Calculations on tavorite lithium vanadium fluorophosphate with r2SCAN+U yield a theoretical density of 3.27 g cm⁻³ and an energy relative to competing phases of -14 meV per atom.
Calculations on orthorhombic BaCaSi [Pnma] with r²SCAN yield a highest principal lattice thermal conductivity (LTC) at 300 K from an r2SCAN phonon BTE calculation of 2.28 W/m-K.
Calculations on orthorhombic Ga2InN3 [Cmc21] (start: r²SCAN) with GW (G0W0@r2SCAN) yield a calculated energy gap of 2.3 eV.
Experiment gives CdPo (F-43m) a volume of 37.01 Å³/atom (diffraction). With r2SCAN+rVV10, we obtain for CdPo [F-43m] a V/N of 38 Å3/atom.
Calculations on tetragonal Cu2GaInTe4 [I-4] with r²SCAN yield a highest principal lattice thermal conductivity (LTC) at 300 K from an r2SCAN phonon BTE calculation of 7.93 W/m-K.
Calculations on rhombohedral CdSeTeZn [R3m] with r²SCAN yield an a-axis lattice thermal conductivity at 300 K (r2SCAN, phonon BTE) of 7.25 W/m-K, a component of the lattice thermal conductivity tensor along b at 300 K (DFT-r2SCAN, BTE) of 7.25 W/m-K, a phonon thermal conductivity along the c axis at 300 K from r2SCAN Boltzmann transport calculations of 6.41 W/m-K, a phonon MFP at 50% of cumulative κL at 300 K from the Boltzmann transport equation with r2SCAN of 104.4 nm, an isotopically pure average lattice thermal conductivity at 300 K (r2SCAN, BTE) of 7.11 W/m-K and a 4-phonon to total scattering rate ratio for heat-carrying modes (phonon BTE, r2SCAN, 300 K) of 18.6 %.
Calculations on tetragonal Ag2GaInTe4 [I-4] with r²SCAN yield an a-axis lattice thermal conductivity at 300 K (r2SCAN, phonon BTE) of 1.68 W/m-K, a component of the lattice thermal conductivity tensor along b at 300 K (DFT-r2SCAN, BTE) of 1.68 W/m-K, a phonon thermal conductivity along the c axis at 300 K from r2SCAN Boltzmann transport calculations of 1.64 W/m-K, a phonon MFP at 50% of cumulative κL at 300 K from the Boltzmann transport equation with r2SCAN of 106.4 nm, an isotopically pure average lattice thermal conductivity at 300 K (r2SCAN, BTE) of 1.68 W/m-K and a 4-phonon to total scattering rate ratio for heat-carrying modes (phonon BTE, r2SCAN, 300 K) of 25.1 %.
Calculations on monoclinic STa2Te2 [P21/m] with linear response in PBEsol, with spin-orbit coupling yield an electron-phonon coupling strength (SOC included) of 0.53.
With GGA-PBEsol, we obtain for the (10-17) surface of TiNb4Mo3 [R-3m] an E_surf of 2.9 J/m^2.
With r²SCAN, we obtain for the (01-12) facet of trigonal Ba3O9Re2Sr [P-3m1] a valence band maximum below the vacuum level of 2.5 eV.
Calculations on BiNbO4 [Pnna] with r²SCAN yield a me* of 1.56 m₀.
With r2SCAN+rVV10, we obtain for orthorhombic Bi2Cs2InNa [Ibam] a total magnetic moment per atom of 0.0 μB per atom.
With r²SCAN, we obtain for orthorhombic As4HfY3 [Cmmm] a V/N of 23 Å3/atom.
With r²SCAN, we obtain for the (110) facet of tetragonal BaH2O [P4/nmm] an E_surf of 0.4 J/m^2.
Calculations on trigonal Be2MgN2 [P-3m1] with MPB, on r2SCAN with the gap of HSE06 yield a min. pitch of two adjacent waveguides operating at 1310 nm of 2004 nm.
With Meep, on r2SCAN with the gap of VASP's r2SCAN, we obtain for orthorhombic CaCrO3 [Pnma] (gap: own, wavelength: 248, period: 100, width: 30, height: 150) a WGP extinction ratio at 248 nm of 22.9 dB and a transmittance of the wire-grid polariser at a wavelength of 248 nm of 45 %.
Calculations on In5S5Cl [P21/m] with HSE yield a HSE06 hole complexity factor of 1.7, a minimum effective mass of holes over all directions at the HSE06 level of 0.65 m₀, a largest principal hole effective mass (HSE06) of 2.42 m₀, a smallest HSE06-calculated vertical energy distance from the hole band to the next band near the VB edge of 0.25 eV, an assured valence-band Fermi surface complexity factor Nv*K* from HSE06 of 1.7 and an assured valence-band density of states effective mass at the HSE06 level of 1.70 m₀.
Calculations on triclinic Ba4O9Pt3 [P1] with r2SCAN0, of the electrons alone, at long wavelengths yield a refractive index anisotropy (Δn) of 0.300 and a refractive index n of 2.098.
Calculations on Zr4CoGa3 [Pmm2] with r²SCAN yield a V/N of 19 Å3/atom.
Calculations on monoclinic S3SeSr4 [C2/m] with AMSET without the carriers' screening of phonons (r2SCAN's bands fitted to HSE06's, with spin-orbit coupling) yield an n-type carrier mobility at 300 K computed with AMSET of 36 cm² V⁻¹ s⁻¹, a maximum n-type power factor at 300 K (AMSET) of 4.6 μW/(cm K²), a S (AMSET, ne = 10¹⁹ cm⁻³, T = 300 K) of -264 μV K⁻¹, a peak n-type ZT at 300 K with an assumed lattice thermal conductivity of 0.12, a μe (AMSET, 300 K, second-best axis) of 36 cm² V⁻¹ s⁻¹ and a Fröhlich scattering rate for electrons in the pristine material at 300 K of 118.9 per ps.
Calculations on monoclinic Cd5In5Mg2 [C2/m] with linear response in r2SCAN yield a r2SCAN electron-phonon coupling strength of 0.74.
With r²SCAN, we obtain for the (101) surface of Fe5Co4Ge [C2/m] an E_surf of 2.4 J/m^2.
Calculations on CsGaS2-mC16 with r²SCAN yield an a-axis lattice thermal conductivity at 300 K (r2SCAN, phonon BTE) of 0.94 W/m-K, a component of the lattice thermal conductivity tensor along b at 300 K (DFT-r2SCAN, BTE) of 0.46 W/m-K, a phonon thermal conductivity along the c axis at 300 K from r2SCAN Boltzmann transport calculations of 3.57 W/m-K, a phonon MFP at 50% of cumulative κL at 300 K from the Boltzmann transport equation with r2SCAN of 8.8 nm, an isotopically pure average lattice thermal conductivity at 300 K (r2SCAN, BTE) of 1.55 W/m-K and a 4-phonon to total scattering rate ratio for heat-carrying modes (phonon BTE, r2SCAN, 300 K) of 21.0 %.
Calculations on monoclinic Ag2In2S5Zn [Cm] with r²SCAN yield a highest principal lattice thermal conductivity (LTC) at 300 K from an r2SCAN phonon BTE calculation of 1.88 W/m-K.
With Boltzmann equation in r2SCAN+rVV10, we obtain for Tl2Hg3Te4 [C2/c] an average phonon linewidth-to-frequency ratio at 300 K from the Boltzmann transport equation with r2SCAN of 8.80 %.
With HSE, we obtain for monoclinic calcium copper selenite [C2/c] (temperature: 300) (remark: without scattering by spins) a lattice thermal conductivity along the most conductive direction at 300 K from the Boltzmann transport equation with HSE06 of 3.79 W/m-K, a directionally averaged lattice thermal conductivity κL of the isotopically pure crystal at 300 K from the HSE06 phonon BTE of 2.74 W/m-K, an a-axis lattice thermal conductivity at 300 K (BTE, HSE06) of 1.87 W/m-K, a lattice thermal conductivity along the b axis at 300 K from the Boltzmann transport equation with HSE06 of 3.79 W/m-K and a κL,c (300 K, BTE, HSE06) of 2.50 W/m-K.
Calculations on antiperovskite CTi3Tl with r²SCAN yield a max. atomic moment of 0.27 μB, a saturation magnetisation μ_0M_s of 0.00 T, a spin polarization ratio at the Fermi energy (absolute value) of 0.00 % and an energy advantage of parallel spin alignment over the best alternative arrangement of -6 meV per magnetic atom.
With r2SCAN+rVV10, we obtain for orthorhombic P3SSc4 [Cmmm] a second-largest principal plasma energy ħω_p as a fraction of the largest of 1, a flat-surface absorptance averaged over the solar spectrum of 60 %, a daylight transmittance at a film thickness of 10 nm of 41 %, a plasmonic quality factor −ε1/ε2 at 1550 nm of 3.28, an optical reflectivity at a wavelength of 1550 nm of 86 % and a difference in %R between polarizations (λ = 1550 nm) of 1 points.
Calculations on AuInSe2 [R-3m] with r²SCAN yield an E_form of -0.4 eV per atom.
Calculations on orthorhombic Al3Sc2 [Fdd2] with G0W0@r2SCAN yield a G0W0 electron lifetime at 2 eV of 4.5 fs, a G0W0 electron inelastic mean free path at 2 eV of 1.0 nm, a G0W0 electron inelastic mean free path at 5 eV of 0.3 nm, a G0W0 quasiparticle lifetime of holes 2 eV below the Fermi level of 3.7 fs and an inelastic scattering length of holes at 2 eV in the G0W0 approximation of 1.6 nm.
With r²SCAN, we obtain for hexagonal CClGd2 [P63/mmc] a theoretical density of 7.41 g cm⁻³, an energy relative to competing phases of -37 meV per atom, an E_coh of 5.52 eV per atom and a DOS at the Fermi level of 0.26 per eV per atom.
With r²SCAN, we obtain for KZnSb [P63/mmc] (carriers: holes, per-atom: 0.05) a r2SCAN-calculated critical temperature for superconductivity at a hole doping level of 0.05 per atom of 0.0 K, a superconducting critical temperature Tc at a hole doping of 0.05 per atom (anisotropic theory, r2SCAN) of 0.0 K, a r2SCAN λep at a hole doping of 0.05 h⁺/atom of 0.21 and an ω_log (r2SCAN, 0.05 holes/atom) of 14.2 meV.